Simulation summary

We ran DFT-r2SCAN on Sn2SO3 in R-3m, no. 166 and found that its formation energy is -1.36 eV/atom.
We ran DFT-PBE on TiNbAlC in P63mc, no. 186 and found that its formation energy is -0.69 eV/atom.
We ran DFT-r2SCAN on matlockite-type YOCl (remark: doubtful: it includes the strain energy of another functional's geometry) and found that its formation energy is -3.45 eV/atom. Experiment gives it a formation enthalpy of -1005 kJ/mol (powder, 298 K, solution calorimetry in 4 N HCl).
When Sc2GaAlN4 in I-4, no. 82 is calculated with DFT-r2SCAN (remark: doubtful: it includes the strain energy of another functional's geometry), the formation energy is -1.40 eV/atom.
We ran DFT-PBE on α-WSi2 (remark: doubtful: it includes the strain energy of another functional's geometry) and found that its formation energy is -0.34 eV/atom. Experiment gives it a formation enthalpy of -0.323 eV/atom (298 K).
When Hf2ZrN2 in P2/m is calculated with LAK (remark: doubtful: it includes the strain energy of another functional's geometry), the formation energy is -1.53 eV/atom.
We ran DFT-PBE on GaAlNAs in P3m1, no. 156 and found that its formation energy is -0.33 eV/atom.
When Pb3Sn2S4Se in R3m, no. 160 is calculated with PET-MAD-S 1.6 (machine-learned potential), the formation energy is -0.59 eV/atom.
When Ge2Sb4SeTe7 in Cm, no. 8 is calculated with DFT (LDA), the formation energy is -0.10 eV/atom.
When Mg6SbAs3 in R-3m, no. 166 is calculated with SCAN, the formation energy is -0.50 eV/atom.
When MgCdSnGeO6 in R3, no. 146 is calculated with PBE+D3(BJ), the formation energy is -1.82 eV/atom.
We ran DFT (LDA) on tetragonal LaC2 in I4/mmm (remark: doubtful: it includes the strain energy of another functional's geometry) and found that its formation energy is -0.02 eV/atom. When it is measured, the formation enthalpy is -0.246 eV/atom (298 K).